Calculated properties

zinc-blende AlAs(110) surface, film thickness 10.1 Å / DFT (PBE) / surface energy σ: 0.7 J/m2
LaErO3 (No. 156) / MACE-MPA-0 (machine-learned potential) / volume: 15 A^3/atom [measured: LaErO3 (Pnma): volume 15.00 Å³/atom (diffraction)]
Hf3ZrN4 (Pm-3m), C substituting for N (next to 4 Hf and 2 Zr), 1 in 16 / r2SCAN meta-GGA / a-axis lattice constant: 4.538 Å / mean dopant–neighbour distance over the 6 closest atoms: 2.249 Å / lattice volume change on a per-atom basis: 0.520 %
AlBN2 (No. 156), Mg substitutional on Al (Mg(Al)) (site 1 of 2), biaxially strained by -2% in the ordered crystal's own (0001) plane, 1 out of 8 / PET-OMat-S (machine-learned potential) / substitutional energy: 3.3 eV